{"formula": "Bi2O2S", "sg": "Pnnm", "xc": "r2SCAN+rVV10", "V/N [Å^3/atom]": 17.6}
{"formula": "ZrBiO4", "sg": "No. 2", "xc": "r2SCAN meta-GGA", "V/N [Å^3/atom]": 13.3}
{"formula": "Bi2ZnSr", "sg": "No. 139", "xc": "r2SCAN meta-GGA", "V/N [Å^3/atom]": 30.0}
{"formula": "CdBa", "sg": "No. 221", "xc": "r2SCAN meta-GGA", "V/N [Å^3/atom]": 38.1}
{"formula": "BeAg2GeS4", "sg": "No. 82", "xc": "r2SCAN meta-GGA", "V/N [Å^3/atom]": 19.8}
{"formula": "RbSF5", "sg": "No. 62", "xc": "r2SCAN+rVV10", "V/N [Å^3/atom]": 15.6, "measured": "volume 16.86 Å³/atom (diffraction)"}
{"formula": "ZnV2C", "sg": "No. 194", "xc": "r2SCAN meta-GGA", "V/N [Å^3/atom]": 11.8}
{"formula": "orthorhombic MnDyO3", "xc": "r2SCAN+U", "V/N [Å^3/atom]": 11.3, "measured": "volume 11.38 Å³/atom (diffraction)"}
{"formula": "SnPtO4", "sg": "No. 10", "xc": "r2SCAN meta-GGA", "V/N [Å^3/atom]": 11.5}
{"formula": "Ti2Sc2O7", "sg": "No. 12", "xc": "r2SCANh", "V/N [Å^3/atom]": 13.0}
{"formula": "Co3Mn4", "sg": "No. 148", "xc": "r2SCAN meta-GGA", "V/N [Å^3/atom]": 11.9}
{"formula": "W2Sc5C7", "sg": "No. 65", "xc": "r2SCAN meta-GGA", "V/N [Å^3/atom]": 12.5}
{"formula": "Cu3Tm2CsSe5", "sg": "No. 63", "xc": "r2SCAN meta-GGA", "V/N [Å^3/atom]": 23.2, "measured": "volume 23.43 Å³/atom (diffraction)"}
{"formula": "WB4", "sg": "No. 194", "xc": "r2SCAN meta-GGA", "V/N [Å^3/atom]": 8.3}
{"formula": "TiZr2N", "sg": "No. 194", "xc": "r2SCAN meta-GGA", "V/N [Å^3/atom]": 16.8}
{"formula": "Rh2Sr5", "sg": "No. 15", "xc": "r2SCAN meta-GGA", "V/N [Å^3/atom]": 34.2}